Computed values

As measured, InTe (tetragonal TlSe-type, I4/mcm) has a band gap of 0.4 eV (77 K, scanning tunnelling spectroscopy). With r2SCAN+rVV10, we obtain for InTe [Fm-3m, no. 225] a calculated energy band gap of 0.0 eV.
With HSE, we obtain for a substitutionally disordered alloy of Mo0.103W0.897S2 [R3m, no. 160] a calculated energy band gap of 1.6 eV.
Calculations on a substitutionally disordered alloy of BP0.762As0.238O4 [I-4, no. 82] with HSE yield a calculated energy band gap of 7.8 eV.
Calculations on a substitutionally disordered alloy of CuAl0.875Ga0.125Te2 [I-42d, no. 122] with HSE yield a calculated energy band gap of 1.9 eV.
Calculations on CrLaTeO6 [P-31c, no. 163] with r2SCAN+U yield a calculated energy band gap of 3.2 eV.
With HSE, we obtain for a substitutionally disordered alloy of Ca2Ge0.75Si0.25O4 [Pnma, no. 62] a calculated energy band gap of 5.5 eV.
Calculations on AlHg2AgSe4 [I-42m, no. 121] with r2SCAN+rVV10 yield a calculated energy band gap of 0.4 eV.
Calculations on a random alloy of Ba0.486Ca0.514F2 [Fm-3m] with HSE yield a calculated energy band gap of 8.6 eV.